First-principles data

DFT-PBEsol run on fluorite-type SrCl2, under biaxial strain of +2% in the (001) plane finished: mean atomic volume = 28.2 Å³ per atom; vs experimental value: unstrained SrCl2 (Fm-3m): volume 28.30 Å³/atom (diffraction)
DFT-PBEsol run on AlPt (Pnma, #62) finished: mean atomic volume = 15.1 Å³ per atom
DFT-PBEsol run on SnIn2Au (P-6m2, #187) finished: mean atomic volume = 23.7 Å³ per atom
PET-OMat-S (machine-learned potential) run on B3NP2 (Imm2, #44) finished: mean atomic volume = 9.7 Å³ per atom
DFT-PBEsol run on Rh3AgSc4 (Im-3m, #229) finished: mean atomic volume = 16.9 Å³ per atom
GFN1-xTB (tight binding) run on ordered Si0.5Ge0.25Sn0.25 (Pmm2, #25), under biaxial strain of +2.25% in the (001) plane finished: mean atomic volume = 25.1 Å³ per atom
DFT-PBEsol run on wurtzite GaN (P63mc), -1% biaxial strain in the (0001) plane finished: mean atomic volume = 11.2 Å³ per atom; vs experimental value: unstrained GaN (P63mc): volume 11.52 Å³/atom (diffraction)
DFT-PBE run on IrWGe2 (Fm-3m, #225) finished: mean atomic volume = 15.0 Å³ per atom
PET-OMAD-S (machine-learned potential) run on alpha′-InAg3, at a pressure of 5 GPa finished: mean atomic volume = 16.9 Å³ per atom; vs experimental value: InAg3 (Pm-3m) at ambient pressure: volume 17.79 Å³/atom (diffraction)
DFT-PBEsol run on HfSiC2 (P3m1, #156) finished: mean atomic volume = 13.0 Å³ per atom
DFT-PBEsol run on tr3-CaSi2, uniaxially strained by -1.2% along [1-100] finished: mean atomic volume = 21.7 Å³ per atom; vs experimental value: unstrained CaSi2 (P-3m1): volume 22.25 Å³/atom (diffraction)
vdW-DF-C09 run on SnCa3N (Pm-3m, #221) finished: mean atomic volume = 22.7 Å³ per atom
PET-OMAD-S (machine-learned potential) run on yuanjiangite (SnAu), under biaxial strain of +2% in the (11-20) plane finished: mean atomic volume = 22.8 Å³ per atom; vs experimental value: unstrained SnAu (P63/mmc): volume 22.35 Å³/atom (diffraction)
DFT-PBE run on ordered Mg0.5Cd0.5S (P3m1, #156) finished: mean atomic volume = 24.6 Å³ per atom
PBE+D3(BJ) run on ordered Na0.25Li0.75Cl (Pm-3m, #221) finished: mean atomic volume = 17.6 Å³ per atom
DFT-PBEsol run on cubic BaF2, at a pressure of 7.5 GPa finished: mean atomic volume = 17.7 Å³ per atom; vs experimental value: BaF2 (Fm-3m) at ambient pressure: volume 19.86 Å³/atom (diffraction)
non-SCC DFTB (tight binding) run on β-cristobalite SiO2 (I-42d, #122) finished: mean atomic volume = 14.1 Å³ per atom; vs experimental value: SiO2 (P3221): volume 12.56 Å³/atom (diffraction)
DFT (LDA) run on ordered Si0.5Sn0.5 (P-6m2, #187) finished: mean atomic volume = 26.2 Å³ per atom
DFT-PBEsol run on RuIr (P-3m1) finished: mean atomic volume = 13.7 Å³ per atom
DFT-r2SCAN run on ordered Ga0.5In0.5N (R-3m, #166) finished: mean atomic volume = 11.0 Å³ per atom
PET-OMAD-S (machine-learned potential) run on CsCl-type PdMg (Pm-3m) finished: mean atomic volume = 15.5 Å³ per atom; vs experimental value: volume 15.78 Å³/atom (diffraction)
DFT (LDA) run on MgAgAs (F-43m) finished: mean atomic volume = 19.2 Å³ per atom; vs experimental value: volume 20.25 Å³/atom (diffraction)
PET-OMAD-S (machine-learned potential) run on 2H-CuScO2 (P63/mmc) finished: mean atomic volume = 12.5 Å³ per atom; vs experimental value: volume 12.78 Å³/atom (11 K, diffraction)
rev-vdW-DF2 run on B2NAs (P-4m2), at 3 GPa finished: mean atomic volume = 9.5 Å³ per atom
Stillinger-Weber (force field) run on Zn2CdS3 (I-4m2, #119) finished: mean atomic volume = 21.3 Å³ per atom
PET-OMat-S (machine-learned potential) run on alpha-Hf, under biaxial strain of -1% in the (0001) plane finished: mean atomic volume = 22.1 Å³ per atom; vs experimental value: unstrained Hf (P63/mmc): volume 22.35 Å³/atom (diffraction)
PET-OMat-S (machine-learned potential) run on MoNbCN (P3m1, #156) finished: mean atomic volume = 10.9 Å³ per atom
PET-MAD-S 1.6 (machine-learned potential) run on L12 ScPt3 (Pm-3m) finished: mean atomic volume = 15.8 Å³ per atom; vs experimental value: volume 15.50 Å³/atom (diffraction)
EAM (force field) run on AgAl5 (P2/m) finished: mean atomic volume = 16.6 Å³ per atom
DFT-PBEsol run on ordered Ge0.25Si0.75 (P3m1, #156) finished: mean atomic volume = 20.6 Å³ per atom
DFT-r2SCAN run on GaBAs2 (R-3m, #166) finished: mean atomic volume = 15.6 Å³ per atom
DFT-r2SCAN run on NaNCO (R3m), +1.5% biaxial strain in the (0001) plane finished: mean atomic volume = 14.1 Å³ per atom; vs experimental value: unstrained NaNCO (R3m): volume 13.93 Å³/atom (diffraction)